At the r²SCAN level, the (100) surface plane of BaLa2O4 (No. 227) shows a depth of the valence band maximum below the vacuum level in semilocal DFT of 4.09 eV and a semilocal EA of 0.14 eV. At the r²SCAN level, GdWN3 (Pna21) shows an E_f of -1.16 eV/atom. At the r2SCAN+rVV10 level, Na2O (Fm-3m) shows an atomic volume of 13.6 Å³/atom. When Na2O (Fm-3m) is measured, the volume is 14.25 Å³/atom (diffraction). According to DD-r2SCANH with spin-orbit coupling, BaCaNI (R3m) has a theoretical energy gap of 3.14 eV. At the r2SCAN+D4 level, Si4ON4H2 (No. 36) shows a magnetization M of 0.00 μB/atom. At the r2SCAN+rVV10 level, Ba7LaCoFe3S16 (No. 6) shows a theoretical energy gap of 0.00 eV. At the r²SCAN level, the (10-1) surface plane of BaAl2C2 (No. 11) shows a surface energy per unit area of 1.06 J/m². According to r2SCAN+rVV10, Sr3AlN3 (No. 14) has a calculated density of 4.67 g cm⁻³, a formation energy ΔE_cp relative to the most competing phases of 4 meV atom⁻¹ and a cohesive energy of 4.50 eV/atom. At the r²SCAN level, La2YSi2 (No. 127) shows a calculated density of 5.19 g cm⁻³, a formation energy ΔE_cp relative to the most competing phases of -7 meV atom⁻¹, a cohesive energy of 5.02 eV/atom and an electronic DOS g(E_F) of 0.62 per eV per atom. At the r²SCAN level, the (110) surface of NbGe (P213) shows a work function Φ of 4.65 eV. At the r2SCANh level, orthorhombic Ca2Sn shows an E_f of -0.78 eV/atom. At the r2SCAN+rVV10 level, the (111) surface of TcGa31Sn8Sb16Te7I (Cm) shows a surface energy per unit area of 0.64 J/m².